Simulation summary

| crystal | symmetry | system | theory | remark | result |
|---|---|---|---|---|---|
| Nd2Ir2O7 | Cmc21 | (131) surface | r²SCAN | perhaps lowered by a distortion | γ_surf 0.94 J/m^2 |
| LiBi3O3SIF | P2_1/m | - | r2SCAN+rVV10 | - | density ρ 7.71 g/cm³; decomposition energy (negative if stable) 49 meV atom⁻¹; atomisation energy per atom 3.80 eV per atom |
| BaSrNi4V4O16 | I-4c2 | - | HSE06, on the structure from r2SCAN+U, of the electrons alone, at long wavelengths | - | HSE06 refractive index 2.054; optical birefringence from the HSE06 hybrid functional 0.029 |
| Rb5Li4CuMg2Zn3TeS9 | Imm2 | - | r2SCAN+rVV10 | - | cell volume per atom 22.4 Å³/atom |
| Cu6Au3BeZn5 | Imm2 | - | r²SCAN | - | total magnetic moment per atom 0.00 μB per atom |
| Li2GaAlGe2 | P-4m2 | - | r²SCAN | - | density ρ 4.01 g/cm³; decomposition energy (negative if stable) 2 meV atom⁻¹; atomisation energy per atom 3.23 eV per atom |
| Li2LaAlO4 | I-42m | - | an estimate of Ce³⁺'s light (PBEsol ΔSCF and a learned potential's force constants, scaled to measurement) | - | predicted energy of the 5d–4f luminescence of Ce³⁺ 3.14 eV |
| MgIr2Be2 | P4/mbm | (310) slab | r²SCAN | - | γ_surf 2.08 J/m^2 |
| ScAlSe3 | Pnma | Sn replacing Al | the study of a defect in HSE06 (with r2SCAN's lattice and size correction) | - | Sn donor level below the conduction band minimum (HSE06) 1.02 eV; defect acceptor charge transition level (CTL) relative to E_V from the HSE06 hybrid functional 1.64 eV; HSE06 energy separation between the deepest defect level and the nearest band edge 1.02 eV |
| LiMg6InS8 | Fm-3m | - | r²SCAN | - | heat of formation -1.53 eV per atom |
| Mg4Fe7In(SO4)8F8 | P-1 | - | r2SCAN+U | - | bulk modulus B_0 66 GPa |
| Pb2WMoO8 | I-4 | - | r2SCAN+rVV10 | - | cell volume per atom 14.7 Å³/atom |
| Sn4SF6 | R3 | - | r2SCAN+rVV10 | - | total magnetic moment per atom 0.00 μB per atom |
| Sc2Mg3Si3 | P6_3/mcm | (10-12) slab | r²SCAN | - | E_vac − E_F 4.09 eV |
| GeSi7 | I-42m | - | HSE06+D3 | - | calculated minimum direct band gap 1.17 eV; calculated E_g (with SOC) 0.96 eV; density ρ 2.82 g/cm³; decomposition energy (negative if stable) 5 meV atom⁻¹ |
| (CO2)(SO2F2) | P-42_1m | - | r2SCAN+rVV10 | - | stabilization energy due to electron self-trapping 2.56 eV; self-trapped electron level depth 5.32 eV |